Calculated properties

Within GGA-PBEsol, tetragonal Al5CuIr4 (110) (P4/mmm) (6.3 Å film) is found to have a calculated band gap of 0.00 eV.

Within HSE, orthorhombic AlIrLa (010) (Pnma) (8.5 Å film) is found to have a calculated band gap of 0.00 eV.

The (001) surface of ScZrTe (P4/nmm) (7.9 Å film) was studied in HISS, where its calculated band gap equals 0.00 eV.

Np4SO3 (Pm-3m) was studied in r²SCAN (remark: doubtful), where its calculated band gap equals 0.00 eV.

Within HSEsol, tetragonal Cs2UO4 (cesium uranate) (I4/mmm) is found to have a calculated band gap of 3.74 eV.

tetragonal La4OSn2 (I4/mmm) was studied in HSE, where its calculated band gap equals 0.00 eV.

The (010) surface of RuRhPtAl3 (Amm2) (4.2 Å film) was studied in r²SCAN, where its calculated band gap equals 0.00 eV.

Within HSE, NaCl-type gadolinium bismuthide is found to have a calculated band gap of 0.00 eV.

monoclinic ordered HfTaS1.5Se2.5 (Pm) was studied in LDA, where its calculated band gap equals 0.00 eV.

Within HISS, clinopyroxene Ge2NaO6Sc (001) (5.3 Å film) is found to have a calculated band gap of 4.81 eV.

A sheet of tetragonal YbOBr (ytterbium oxybromide) (P4/nmm) (3 layers) was studied in sX-LDA (remark: 4f levels left out), where its calculated band gap equals 5.43 eV.

Within MGGAC, a (10-10) film of Br6NaRb2Rh (about 13 Å thick (on the ordered crystal's own axes), with Tl for the outermost Rb) is found to have a calculated band gap of 2.29 eV.

orthorhombic Ge6S3Se2SnTe2 (Imm2) was studied in HSE, where its calculated band gap equals 0.23 eV.

Within HSE, tetragonal Al3FeMn2 (110) (P4/mmm) (4.0 Å film) is found to have a calculated band gap of 0.00 eV.

orthorhombic ordered In0.8Ga0.2P0.8Sb0.2 (100) (Imm2) (6.3 Å film) was studied in HSE, where its calculated band gap equals 0.39 eV.

MgAlGaHfO6 (R3) was studied in GGA-PBEsol, where its calculated band gap equals 4.56 eV.

monoclinic Br2PtSe2 (C2/m) was studied in LDA, where its calculated band gap equals 0.70 eV.

CuNiV2O7 (Cc) was studied in AM05 (remark: doubtful: the run may have ended in a false, metastable or unconverged electronic or spin state), where its calculated band gap equals 0.00 eV.

tetragonal MoW6 (001) (I4/mmm) (11.0 Å film) was studied in MS-PBEl, where its calculated band gap equals 0.00 eV.

A (11-20) film of InS2Sc (about 7 Å thick (on the ordered crystal's own axes), with Te for the outermost S) was studied in HSEsol, where its calculated band gap equals 1.37 eV.

Within HISS, tetragonal CaGaZn3 (100) (I4mm) (8.3 Å film) is found to have a calculated band gap of 0.00 eV.

Within HISS, rhombohedral Al2Ga2N3P (11-20) (R3m) (8.2 Å film) is found to have a calculated band gap of 1.93 eV.

GeSb2Se4 (Cm) was studied in GLLB-SC, where its calculated band gap equals 0.38 eV.

monoclinic Co2Sc2Si (010) (C2/c) (10.0 Å film) was studied in HSE, where its calculated band gap equals 0.00 eV.

tetragonal Ir5W4Zn (P4/mmm) was studied in HSEsol, where its calculated band gap equals 0.00 eV.

Within sX-LDA, trigonal Pb2SrTe3 (11-20) (P-3m1) (4.6 Å film) is found to have a calculated band gap of 2.34 eV.

The (101) surface of VW2Cr3 (P4/mmm) (11.2 Å film) was studied in GGA-PBEsol, where its calculated band gap equals 0.00 eV.

Within HSE, orthorhombic Mo2Nb3Ru (010) (Cmmm) (20.2 Å film) is found to have a calculated band gap of 0.00 eV.

Within HSE, orthorhombic NiPd2Te2 (Ibam) is found to have a calculated band gap of 0.00 eV.

ScBr2I (C2/m) was studied in rVV10, where its calculated band gap equals 2.20 eV.

Within HSE, orthorhombic N2OTaY (Ima2) is found to have a calculated band gap of 1.74 eV. As measured, N2OTaY (alloy, Pnma) has a band gap of 2.1 eV (diffuse reflectance).

Within HSE12+SOC, RbAuC2 (P4/mmm) is found to have a calculated band gap of 3.01 eV.